We ran r2SCAN meta-GGA on SnAuLi2 [#216] and found that its volume per atom is 17.0 A^3/atom. In experiments on it, the volume is 16.68 Å³/atom (diffraction).
When Sn2Zn2As3N [#5] is calculated with r2SCAN meta-GGA, the volume per atom is 21.7 A^3/atom.
We ran r2SCAN+rVV10 on ZrCoBi [F-43m] and found that its volume per atom is 19.5 A^3/atom.
We ran r2SCAN meta-GGA on Li2Ta3N5 [C2/m] and found that its volume per atom is 9.9 A^3/atom.
We ran r2SCAN+rVV10 on SnAl4C4 [#186] and found that its volume per atom is 12.4 A^3/atom.
We ran DFT (PBEsol) on GaTa3C [#63] and found that its volume per atom is 14.4 A^3/atom.
When NiLiSbO4 [#74] is calculated with HSE06 hybrid DFT, the volume per atom is 11.2 A^3/atom.
When Th5C4F [I4/m] (no spin) is calculated with r2SCAN meta-GGA, the volume per atom is 19.1 A^3/atom.
We ran DFT (PBEsol) on In6ZrCe [#123] and found that its volume per atom is 23.1 A^3/atom.
We ran r2SCAN meta-GGA on Na2ZnSe2 [Ibam] and found that its volume per atom is 23.6 A^3/atom.
We ran r2SCAN+rVV10 on ScLiSeS [#156] and found that its volume per atom is 20.8 A^3/atom.
When Ir6La4O19 [#197] (treated as non-magnetic) is calculated with r2SCAN meta-GGA, the volume per atom is 12.9 A^3/atom.
We ran r2SCAN meta-GGA on CrV8 [#139] and found that its volume per atom is 13.2 A^3/atom.
When CdGe2O5 [#2] is calculated with HSE06 hybrid DFT, the volume per atom is 11.3 A^3/atom.
We ran r2SCAN meta-GGA on ThBa2O4 [#61] and found that its volume per atom is 20.0 A^3/atom.
When ordered In0.5GaAl0.5O3 [#33] is calculated with r2SCAN meta-GGA, the volume per atom is 10.8 A^3/atom.
We ran r2SCAN meta-GGA on TlHf4C3 [#194] and found that its volume per atom is 15.1 A^3/atom.
We ran r2SCAN meta-GGA on RuCo3Sc4 [#229] and found that its volume per atom is 15.6 A^3/atom.
When BiSr2O4 [#55] is calculated with r2SCAN meta-GGA, the volume per atom is 16.2 A^3/atom.
We ran r2SCAN+rVV10 on Sc3B4 [#71] and found that its volume per atom is 11.9 A^3/atom.
When PtTi2N [#63] is calculated with r2SCAN meta-GGA, the volume per atom is 12.6 A^3/atom.
We ran r2SCAN0 on tetragonal BaO2 and found that its volume per atom is 16.4 A^3/atom. As measured, it has a volume of 16.33 Å³/atom (diffraction).
When LaNaSb [#194] is calculated with r2SCAN meta-GGA, the volume per atom is 30.2 A^3/atom.
When SnRe2O8 [P-3m1] is calculated with r2SCAN meta-GGA, the volume per atom is 16.9 A^3/atom.